DFT results

| compound | space group | system | theory | remark | result | measured |
|---|---|---|---|---|---|---|
| VRh | Cmmm, no. 65 | -2% (001) biaxial strain | DFT-r2SCAN | - | unit cell dimension a 5.623 angstrom; b lattice parameter 6.567 angstrom; c 2.842 angstrom; density 9.737 g/cm³; mean NN distance 2.455 angstrom; shortest Rh nearest-neighbour distance 2.607 angstrom | - |
| tantalum monoxide (TaO) | P4/nmm, no. 129 | - | PBEsol+U | - | average DOS within approximately ±0.2 eV of the Fermi level 0.633 states/eV per atom; ⟨vF⟩ 3.870 10⁵ m/s | - |
| Fe6In2SnPb3 | Imm2 | at 3 GPa | r2SCAN+rVV10 | not the ground state | total magnetic moment per atom 1.17 μB/atom | - |
| HfWN2 | P-6, no. 174 | -1.6% (10-10) biaxial strain | MACE-MPA-0 (machine-learned potential) | - | average volume per atom 11.5 Å³/atom | - |
| Cs2BaSrTe2F2 | P4mm | at 4.5 GPa | DFT-HSE06 | - | average volume per atom 29.1 Å³/atom | - |
| SnGe2O6 | P-31m, no. 162 | - | DFT (LDA) | - | average volume per atom 9.9 Å³/atom | - |
| K2Au | P6/mmm, no. 191 | - | DFT-HSE06 | - | stiffness matrix element C44 1.51 GPa | - |
| tellurium disulfide (TeS2) | P-3m1, no. 164 | - | HSE06+D3(BJ) | - | calculated bandgap 0.57 eV | - |
| InGa2Al3N6 | P3m1 | -2.25% biaxial strain in the (0001) plane | PBE0@PBE | - | calculated bandgap 2.87 eV | - |
| ZrPd5Ag2 | I4/mmm | - | LAK | - | reflectivity R(λ = 589 nm) 61.36 %; refractive index at a wavelength of 589 nm 3.804; imaginary refractive index (589 nm) 4.037; refractive index at a wavelength of 193 nm 0.821; imaginary refractive index (193 nm) 1.694 | - |
| L10 PdAu | P4/mmm, no. 123 | - | DFT-r2SCAN | - | density 15.53 g/cm³; mean NN distance 2.835 angstrom | - |
| LaTiAl2O6 | P4/mmm, no. 123 | - | SCAN | - | total magnetic moment per atom 0.10 μB/atom | - |
| wolframite indium niobate | - | uniaxial [100] strain of +0.8% | DFT-r2SCAN | - | unit cell dimension a 4.901 angstrom; b lattice parameter 5.783 angstrom; c 5.143 angstrom; density 6.191 g/cm³; mean NN distance 1.956 angstrom; shortest In nearest-neighbour distance 2.122 angstrom | InNbO4 (P2/c): a = 4.836, b = 5.771, c = 5.144 Å (powder X-ray diffraction, on the paper's own axes) |
| Cu6SnWS8 | F-43m | - | DFT-r2SCAN | - | average electron effective mass 0.21 m₀ | - |
| SrNiPdSi | P6_3mc, no. 186 | - | DFT-PBEsol | - | average volume per atom 19.4 Å³/atom | - |
| BAl4P4As | R3m | - | PET-OMat-S (machine-learned potential) | - | stiffness matrix element C44 41.90 GPa; VRH Poisson's ratio 0.269; Vickers hardness (empirical model) 6.986 GPa; isotropic aggregate VP 7.373 km/s; polycrystalline transverse sound velocity 4.143 km/s; elastic-constant Debye temperature TD 509.4 K | - |
| Cs3RhF6 | Fm-3m, no. 225 | - | PET-MAD-S 1.6 (machine-learned potential) | - | average volume per atom 21.4 Å³/atom | - |
| C12H16CdN2S8 | C2/m, no. 12 | +0.8% (010) biaxial strain | DFT (LDA) | - | average electron effective mass 1.70 m₀ | - |
| Ga2PSb | P3m1, no. 156 | - | PET-MAD-S 1.6 (machine-learned potential) | - | stiffness matrix element C44 30.69 GPa; VRH Poisson's ratio 0.250; Vickers hardness (empirical model) 5.486 GPa; isotropic aggregate VP 4.685 km/s; polycrystalline transverse sound velocity 2.705 km/s; elastic-constant Debye temperature TD 308.1 K | - |
| γ-CuTi-type TiAg | - | uniaxial [110] strain of -1.6% | DFT-PBEsol | doubtful | average DOS within approximately ±0.2 eV of the Fermi level 0.494 states/eV per atom; ⟨vF⟩ 3.401 10⁵ m/s | - |
| V5Si | Cmmm, no. 65 | +2% (001) biaxial strain | rMS-RPBEl | - | average DOS within approximately ±0.2 eV of the Fermi level 0.877 states/eV per atom | - |
| BaInVF6 | P312 | - | DFT-HSE06 | - | average volume per atom 20.4 Å³/atom | - |
| Rb2AuTlF6 | Fm-3m, no. 225 | cell parameters taken from Rb2AgTlF6 | MN15-L | - | average DOS within approximately ±0.2 eV of the Fermi level 0.241 states/eV per atom | - |
| Mn2Cu3 | I4/mmm, no. 139 | - | DFT-r2SCAN | not the ground state | average volume per atom 13.0 Å³/atom | - |
| CsNa2P | Pmmn, no. 59 | - | DFT-HSE06 | - | unit cell dimension a 4.981 angstrom; b lattice parameter 6.954 angstrom; c 7.376 angstrom; density 2.728 g/cm³; mean NN distance 3.129 angstrom | - |
| alpha-quartz silica | - | [11-20]–[0001] shear strain: +2.4% | DFT-HSE06 | - | mean NN distance 1.609 angstrom; shortest O nearest-neighbour distance 1.606 angstrom; d_max from O to its first coordination shell 1.615 angstrom | - |
| TaW2C | Cmmm, no. 65 | - | vdW-DF3-opt1 | - | average DOS within approximately ±0.2 eV of the Fermi level 0.634 states/eV per atom; ⟨vF⟩ 3.523 10⁵ m/s | - |
| Cs2NaTiCl6 | Fm-3m | - | optB88-vdW | doubtful: the average over energy may be far from the value at the Fermi level itself, and can even change the other way | average DOS within approximately ±0.2 eV of the Fermi level 0.764 states/eV per atom | - |
| NaCuSe | P63/mmc | - | DFT (LDA) | - | stiffness matrix element C44 16.28 GPa; VRH Poisson's ratio 0.278; isotropic aggregate VP 4.122 km/s; polycrystalline transverse sound velocity 2.287 km/s; elastic-constant Debye temperature TD 284.7 K | - |
| cubic perovskite RbPbCl3 | Pm-3m | - | DFT-PBEsol | - | calculated bandgap 1.83 eV | - |
| HP-clinoenstatite magnesium metasilicate | - | [001]–[010] shear strain: +3.6% | rigid-ion Morse (force field) | - | strain-induced change in total energy 3.120 meV/atom; shearing stress 2.501 GPa | - |
| L12 PdCu3 | Pm-3m, no. 221 | uniaxial [001] strain of +1% | mBEEF | - | average DOS within approximately ±0.2 eV of the Fermi level 0.373 states/eV per atom; ⟨vF⟩ 7.126 10⁵ m/s | - |